Simulation summary

formula & symmetry & system & functional & remark & result & experimental value \\
\hline
bcc nickel & - & - & CHGNet 0.3.0 (machine-learned potential) & - & volume per atom 10.8 A^3/atom & Ni (Fm-3m): volume = 10.94 Å³/atom (diffraction) \\
MoTaGeSi$_{3}$ & Amm2 & - & DFT-PBE & - & mean density of states in a window of roughly ±0.2 eV centred on E$_{F}$ 0.264 states/eV per atom & - \\
Nb$_{2}$Ta$_{2}$CN$_{3}$ & I4/mmm & at 5 GPa & LAK & - & mean density of states in a window of roughly ±0.2 eV centred on E$_{F}$ 0.443 states/eV per atom & - \\
hafnium diselenide & Pa$\bar{3}$ & - & DFT-PBEsol & doubtful: it includes the strain energy of another functional's geometry & energy relative to the 1T phase 302.6 meV atom⁻¹ & - \\
TiHfSi2 & Pmmm & - & PW91 & - & formation energy -0.45 eV/atom & - \\
cubic perovskite rubidium germanium iodide & - & - & hybrid DFT (HSE06) & - & calculated band gap E$_{g}$ 0.49 eV & - \\
YFe5 & P6/mmm & -3% biaxial strain in the (0001) plane, other dimensions held & DFT-PBE & - & mean density of states in a window of roughly ±0.2 eV centred on E$_{F}$ 0.783 states/eV per atom; DOS spin polarization near E$_{F}$ 7.09 %; maximum site-projected spin moment 1.902 μ_B & - \\
ordered Hf$_{0.5}$Zr$_{0.25}$Ti$_{0.25}$Si & Pm & - & DFT-PBE & - & mean density of states in a window of roughly ±0.2 eV centred on E$_{F}$ 0.255 states/eV per atom & - \\